DFT results

HSE06 run on BaPbHf2O6 (Imm2), N(O) center (site 1 of 3), 1-in-18 replacement finished: calculated widest gap near the Fermi level = 2.252 eV, net spin moment of the cell = 1 μB, largest spin moment on one atom = 0.537 μB
OFR2 run on RbCdCO3F (No. 188), substitutional potassium impurity at the rubidium site, substitution level 1/6 (remark: doubtful: it includes the strain energy of another functional's geometry) finished: substitution energy = 0.00 eV
rev-vdW-DF2 run on hexagonal Ge2Bi2Te5 (P-3m1), P substituting for Te (next to 3 Bi and 3 Ge), 1 in 20 (remark: doubtful) finished: substitution energy = 0.87 eV
HSE06 run on V5B2P (I4/mcm), neutral v(V) center (14-fold site), cell size N_atoms = 32 finished: density of states within about 0.4 eV of the Fermi level = 0.341 states/eV per atom
HISS run on Hf8C3N2 (C2/m), S substituting for C (site 2 of 2), 1 in 6 finished: density of states within about 0.4 eV of the Fermi level = 0.354 states/eV per atom
r²SCAN run on VCl3 (P-31m) finished: calculated band gap = 0.48 eV; vs lab value: VCl3 (R-3): band gap 2.08 eV (film, 1 layer, 4.3 K, scanning tunnelling spectroscopy)
HSE06+D3(BJ) run on TaSn2S4Se2 (P-3m1), neutral Sn(i) center, 36-atom host supercell, chemical potentials taken from the elemental phases (remark: doubtful: it includes the strain energy of another functional's geometry) finished: formation energy = 0.06 eV
SevenNet-l3i5 (machine-learned potential) run on Hf3BSe3 (P21/m) finished: formation energy = -1.20 eV/atom
HSE06 run on Ba3Zn2Ge4(0 0 1) surface (C2/m), 8.9 Å thick finished: calculated band gap = 0.00 eV
HSE06 run on Ga5AlAs4Sb2 (Pmm2), P(Sb) center (next to 2 Al and 2 Ga), 25% P substitution finished: calculated widest gap near the Fermi level = 1.115 eV, calculated gap between filled and empty levels = 1.115 eV
PBEsol run on YIr4Ga6, (001) film, about 9 Å thick (on the ordered crystal's own axes) finished: work function = 4.71 eV
PBEsol run on EuZnSbF, (100) film, about 8 Å thick finished: largest spin moment on one atom = 6.724 μB
r²SCAN run on CaAu5Ga2 (Immm) (remark: doubtful) finished: lattice constant c = 10.72 Å
vdW-DF3-opt2 run on MgNbPt2 (P4/mmm), neutral Nb(Mg) center, cell size N_atoms = 32 finished: density of states within about 0.4 eV of the Fermi level = 0.566 states/eV per atom
PBEsol run on Zr2Ti3Ge4(0 1 0) surface (P2_1/c), 3.4 Å thick finished: work function = 3.62 eV
MS0 run on Hf2InB2(1 1 0) surface (Cmmm), 12.1 Å thick finished: work function = 3.63 eV